DFT (r2SCAN) predicts that BaCdH4 (space group Cc) has a calculated Eg of 2.00 eV.
hybrid DFT (HSE06) predicts that trigonal LiYP2Se6 (space group P-31c) has a calculated Eg of 2.63 eV.
HSE06+D3 gives rhombohedral VPSe3 (vanadium phosphorus triselenide) (space group R-3) a calculated Eg of 2.40 eV.
DFT (r2SCAN) predicts that tetragonal Ti8MoIr (space group P4/n) has a calculated Eg of 0.00 eV.
hybrid DFT (HSE06) gives rhombohedral MnTcO3 (space group R32) a calculated Eg of 2.56 eV.
DFT (r2SCAN) gives tetragonal KScOCl2 (space group P4/mmm) a calculated Eg of 2.90 eV.
DFT (r2SCAN) gives Zr3ON3Br (space group Cmcm) a calculated Eg of 2.36 eV.
hybrid DFT (HSE06) predicts that hexagonal BaPbTeO6 (space group P6322) has a calculated Eg of 3.28 eV.
hybrid DFT (HSE06) predicts that tetragonal La2MoO6 (space group I-42m) has a calculated Eg of 5.17 eV. In the lab, it shows a band gap of 3.65 eV (powder, absorption edge from reflection spectrum).
hybrid DFT (HSE06) predicts that tetragonal Ag2WSe4 (space group I-42m) has a calculated Eg of 1.51 eV.
hybrid DFT (HSE06) predicts that triclinic MgMo3S4 (space group P-1) has a calculated Eg of 1.89 eV.
hybrid DFT (HSE06) predicts that NaLi3Zn2O4 (space group C2) has a calculated Eg of 3.89 eV.